TiTaC2 [C2/m, No. 12], +2.25% uniaxial strain along [001], other dimensions held; DFT-PBEsol; density of electronic states g(E) within roughly 0.2 eV on either side of the Fermi level 0.293 states/eV per atom; strain energy 8.767 meV per atom; axial stress under uniaxial loading (tensile positive) 12.46 GPa
ordered GaSe0.5S0.5 [P63mc, No. 186]; HSE06@PBE; computed minimum direct band gap 1.993 eV
Zn6Se3TeS2 [P2, No. 3]; PET-OMat-S (machine-learned potential); V/N 21.1 Å3/atom
TaInS2 [P-6m2, No. 187]; DFT-PBEsol; density of electronic states g(E) within roughly 0.2 eV on either side of the Fermi level 0.313 states/eV per atom; ⟨vF⟩ 5.031 10⁵ m/s
Sc2InGaO6 [R3], -2.25% biaxial strain in the (0001) plane; GLLB-SC; computed E_gap 6.70 eV
Heusler TiNi2In; DFT (r2SCAN); V/N 14.0 Å3/atom
glaserite K1.5Na0.5SO4, -1.2% biaxial strain in the (10-10) plane; DFT (LDA); computed minimum direct band gap 5.523 eV
ordered Sc0.8Al0.2N [R-3m, No. 166]; DFT (r2SCAN); computed minimum direct band gap 1.702 eV
ordered LiInS0.5Se1.5 [C2, No. 5]; MACE-MPA-0 (machine-learned potential); V/N 26.0 Å3/atom
CSi3 [P3m1, No. 156], +0.5% uniaxial strain along [0001]; Tersoff (force field); strain energy 0.317 meV per atom; axial stress under uniaxial loading (tensile positive) 1.419 GPa
tetradymite-type Sb2SeTe2, +1.2% uniaxial strain along [0001]; PBE+D3(BJ); lattice parameter along the a axis 4.175 Å; cell length c 29.66 Å; ρ_calc 6.429 g/cm3; average nearest-neighbor distance 2.987 Å; shortest bond length from Se to its first coordination sphere 2.996 Å; first-shell Se bond distance (max.) 2.996 Å [experimental value: unstrained Sb2SeTe2 (R-3m): a = 4.188, c = 29.937 Å (302 K, diffraction)]
Re2FeCu [Pmm2, No. 25]; MACE-MPA-0 (machine-learned potential); minimum optical phonon frequency ω_min at the Γ point (imaginary modes negative) 61.50 cm^-1